Simulation summary

r²SCAN gives Ta3NbN4O4 [Cm] (+2% biaxial strain in the (001) plane) a mean in-plane stress, positive in tension of 8.963 GPa.
PBE gives LaYTi₂O₆ [Pm, monoclinic] (on the lattice of LaYSc2O6) a density of states within about 0.2 eV of the Fermi level of 0.304 states/eV per atom, a spin polarisation near the Fermi level of 98.41 % and a largest spin moment on one atom of 0.771 μB.
r²SCAN gives Ti4VN5 [R-3m] (+1.5% biaxial strain in the (11-20) plane) a theoretical band gap of 0.00 eV.
r²SCAN predicts that Ca₆AuSiN₂ [Fm3̄m, cubic] has a volume of 22.1 Å³ per atom.
LDA gives Ta₂RuNiSi₂ [R3̄m, rhombohedral] an energy of formation of -0.13 eV per atom.
MACE-MPA-0 (machine-learned potential) gives Pt₂GeSi [Pmc2₁, orthorhombic] (-0.75% biaxial strain in the (001) plane) a volume of 15.9 Å³ per atom.
In the lab, NaNbO3 (R3c) shows a volume of 11.93 Å³/atom (84 K, diffraction). SevenNet-0+D3(BJ) (machine-learned potential) predicts that rhombohedral sodium niobate [R3c, rhombohedral] has a volume of 12.2 Å³ per atom.
PBE+D3(BJ) predicts that TaTi₂S₄Se₂ [P3̄m1, trigonal] has a density of 5.447 g/cm³, a mean distance to the nearest neighbour of 2.454 Å, a lattice constant a of 3.385 Å, a lattice constant c of 17.30 Å and a mean distance from the Ti site to its 6 nearest neighbours of 2.469 Å.
In the lab, Se (P3121) shows a volume of 27.10 Å³/atom (diffraction). r²SCAN+D3(BJ) gives selenium (Se) [P3₁21, trigonal] (remark: doubtful: it relaxed to a cell whose proportions differ from the given one's by over 8%) a volume of 26.8 Å³ per atom.
WC predicts that gamma-TiCu [P4/nmm, tetragonal] (-0.5% biaxial strain in the (100) plane) has a density of states at the Fermi level of 0.613 states/eV per atom and a mean Fermi velocity of 3.896 10⁵ m/s.
PBE+D3(BJ) gives CdHgZnS₃ [P3m1, trigonal] a bulk modulus of 62 GPa.
PBEsol predicts that cubic perovskite cesium tin iodide (-1.6% biaxial strain in the (111) plane) has a mean in-plane stress, positive in tension of -0.317 GPa.
LDA gives Al2SbPO8 [P222] a mean electron mass of 0.69 electron masses.
PBE gives K₂SbNbS₆ [P4/m, tetragonal] (at 6 GPa) a lattice constant a of 6.644 Å, a lattice constant c of 5.010 Å, a density of 3.643 g/cm³, a mean distance to the nearest neighbour of 2.542 Å and a mean distance from the Sb site to its 6 nearest neighbours of 2.512 Å.
PBE+D3(BJ) predicts that InGaS₂ [P6̄m2, hexagonal] has a volume of 23.8 Å³ per atom.
Measurements on SrCl2 (Fm-3m) find a Poisson's ratio of 0.327 (fluorite, 298 K, Hill average of single-crystal constants, Brillouin scattering elastic constants), a longitudinal speed of sound of 4.152 km/s (fluorite, 300 K, isotropic Hill average from single-crystal constants, pulse ultrasonic elastic constants), a transverse speed of sound of 2.173 km/s (fluorite, single crystal, 298 K, isotropic Hill average from single-crystal elastic constants, Brillouin scattering) and a Debye temperature of 224 K (fluorite, calorimetric, from low-temperature specific heat). r²SCAN predicts that fluorite-type strontium chloride has a Poisson's ratio (Hill average) of 0.321, a longitudinal speed of sound in a polycrystal of 4.355 km/s, a transverse speed of sound in a polycrystal of 2.235 km/s and an elastic Debye temperature of 243.9 K.
PBEsol gives MgZnW₂O₈ [P2, monoclinic] (+1.2% uniaxial strain along [001]) a theoretical band gap of 3.08 eV.
PET-OMat-S (machine-learned potential) predicts that FeMoPBi [Pm] has an energy of formation of 0.05 eV per atom.
PBE+D3(BJ) gives V₂WMoS₈ [Pmm2, orthorhombic] (remark: doubtful) a density of states within about 0.4 eV of the Fermi level of 0.456 states/eV per atom.
PBEsol predicts that LuN [Fm-3m] has a shear modulus (Hill average) of 156.3 GPa, a Young's modulus (Hill average) of 370.6 GPa, an elastic constant C11 of 417.1 GPa, an elastic constant C12 of 85.66 GPa, an elastic constant C44 of 150.4 GPa and a Poisson's ratio (Hill average) of 0.185.
PBE gives VCr₂AlO₆ [R3, rhombohedral] (remark: not the ground state) a net moment of 0.80 μB per atom.
PBEsol predicts that MgZn2O3 [P63mc] has an energy of formation of -1.90 eV per atom.
PBE gives SnSi₂CGe₂ [Imm2, orthorhombic] (-2.4% biaxial strain in the (010) plane) a volume of 18.9 Å³ per atom.
r²SCAN+D3(BJ) predicts that high quartz (silica) (+1.5% uniaxial strain along [1-100]) (remark: doubtful) has a hole mass (harmonic mean over directions) of 2.448 m_e.